Simulation summary

orthorhombic HgZnSe2 in Pmn21 / DFT (PBEsol) / volume 25.3 Å³/atom
tetragonal YSi2, +3% strain applied along the [100] axis / r2SCAN meta-GGA / volume 19.3 Å³/atom; vs expt.: unstrained YSi2 (P6/mmm): volume 17.53 Å³/atom (diffraction)
face-centered cubic Pd, +1.2% strain applied along the [110] axis / MACE-MPA-0 (machine-learned potential) / volume 15.6 Å³/atom; vs expt.: unstrained Pd (Fm-3m): volume 14.71 Å³/atom (diffraction)
cubic TaNiCu4 in F-43m / r2SCAN meta-GGA / volume 12.3 Å³/atom
orthorhombic YRhIn2 in Cmcm, -0.8% isotropic strain within the (100) plane / r²SCAN+SOC / volume 21.5 Å³/atom
HfSiO4 in I41/amd, +2% biaxial strain in the (001) plane / DFT-LDA / volume 10.8 Å³/atom; vs expt.: unstrained HfSiO4 (I41/amd): volume 10.73 Å³/atom (diffraction)
tetragonal Mo5Ru in P4/mmm / r2SCAN meta-GGA / volume 15.4 Å³/atom
L12 YAl3 in Pm-3m / PET-OMat-S (machine-learned potential) / volume 19.4 Å³/atom
tetragonal RbIF in I4/mmm / HSE06 hybrid DFT / volume 31.3 Å³/atom
monoclinic Ag2SiSe3 in P21/c, -2.4% strain applied along the [010] axis / HSE06 hybrid DFT / volume 24.8 Å³/atom
triclinic Ga4SeSTe4 in P1 / GAM / volume 32.6 Å³/atom
tetragonal TaO in P4/nmm, -1.2% strain applied along the [001] axis / DFT-LDA / volume 11.0 Å³/atom; vs expt.: unstrained TaO (Fm-3m): volume 10.50 Å³/atom (diffraction)
CaSn2Se3 in I4/mmm / HISS / volume 26.9 Å³/atom
CdP2 in Pna21, +1.2% biaxial strain in the (001) plane / PET-OMat-S (machine-learned potential) / volume 24.3 Å³/atom; vs expt.: unstrained CdP2 (Pna21): volume 23.07 Å³/atom (diffraction)
rhombohedral NiPtF6 in R-3 / PET-OMat-S (machine-learned potential) / volume 12.8 Å³/atom; vs expt.: volume 12.00 Å³/atom (diffraction)
orthorhombic Ba4BiAsO8 in Cmmm, -1.5% strain applied along the [100] axis / r²SCAN+D3(BJ)+SOC / volume 16.5 Å³/atom